{"formula": "iron monosilicide", "sg": "R3̄m", "xc": "PBEsol", "average volume per atom [Å3/atom]": 10.2}
{"formula": "rhombohedral BaTiO3", "sg": "R3m", "xc": "OFR2", "average volume per atom [Å3/atom]": 12.7, "experimental value": "volume = 12.84 Å³/atom (diffraction)"}
{"formula": "Ca4RuN4", "sg": "P-1", "xc": "PBEsol", "average volume per atom [Å3/atom]": 14.8}
{"formula": "Mg₂SeTe", "sg": "R3̄m", "case": "at a pressure of 1 GPa", "xc": "r2SCAN", "average volume per atom [Å3/atom]": 22.9}
{"formula": "InAl₄Sb₅", "sg": "I4̄m2", "case": "ε_biax = -2.4% in the (001) plane", "xc": "LDA", "average volume per atom [Å3/atom]": 28.6}
{"formula": "Pd4Au", "sg": "Immm", "case": "+1% biaxial strain in the (010) plane", "xc": "PBEsol", "average volume per atom [Å3/atom]": 15.1}
{"formula": "SrAgAsO₄", "sg": "Cmcm", "xc": "vdW-DF-cx", "average volume per atom [Å3/atom]": 15.3}
{"formula": "FeAu", "sg": "P4/nmm", "xc": "HSE06", "average volume per atom [Å3/atom]": 15.3}
{"formula": "Ga4AlAs3Sb2", "sg": "R3m", "case": "-2.4% biaxial strain in the (10-10) plane", "xc": "HISS", "average volume per atom [Å3/atom]": 23.9}
{"formula": "cadmium oxide", "sg": "Pm3̄m", "xc": "LDA", "average volume per atom [Å3/atom]": 11.7, "experimental value": "CdO (Fm-3m): volume = 12.94 Å³/atom (diffraction)"}
{"formula": "MgPb₃S₄", "sg": "C2/m", "xc": "PBEsol", "average volume per atom [Å3/atom]": 23.7}
{"formula": "Sc₂AgCu", "sg": "Cmcm", "xc": "HISS", "average volume per atom [Å3/atom]": 18.9}
{"formula": "In₄SbP₃", "sg": "Pm3̄m", "xc": "PET-OMAD-S (machine-learned potential)", "average volume per atom [Å3/atom]": 22.4}
{"formula": "Ga2Te5", "sg": "I4/m", "case": "+1.5% uniaxial strain along [100]", "xc": "r2SCAN", "average volume per atom [Å3/atom]": 33.3}
{"formula": "Pb₂BiNbO₆", "sg": "C2/m", "xc": "HSE06", "average volume per atom [Å3/atom]": 15.0}
{"formula": "Mg₂OS", "sg": "Pmmn", "xc": "vdW-DF2", "average volume per atom [Å3/atom]": 14.9}
{"formula": "SrLaAg₂Sb₂", "sg": "P3̄m1", "xc": "PET-MAD-S 1.6 (machine-learned potential)", "average volume per atom [Å3/atom]": 27.8}
{"formula": "antiperovskite Sr₃SnO", "sg": "Pm3̄m", "xc": "r2SCAN+D3(BJ)", "average volume per atom [Å3/atom]": 26.8}
{"formula": "Rb₂CdZnP₂", "sg": "P6̄m2", "xc": "BEEF-vdW", "average volume per atom [Å3/atom]": 30.0}
{"formula": "BaCaPbBi", "sg": "Pmmm", "xc": "r2SCAN+SOC", "average volume per atom [Å3/atom]": 35.0}
{"formula": "CoSi2", "sg": "I4/mcm", "xc": "PBEsol", "average volume per atom [Å3/atom]": 11.8, "experimental value": "CoSi2 (Fm-3m): volume = 12.87 Å³/atom (diffraction)"}
{"formula": "perovskite Ti₃AlC", "xc": "TPSS", "average volume per atom [Å3/atom]": 14.5}
{"formula": "C40 vanadium disilicide", "xc": "rVV10", "average volume per atom [Å3/atom]": 12.9, "experimental value": "volume = 12.82 Å³/atom (diffraction)"}
{"formula": "GaAlN2", "sg": "R3m", "xc": "PBEsol", "average volume per atom [Å3/atom]": 10.9}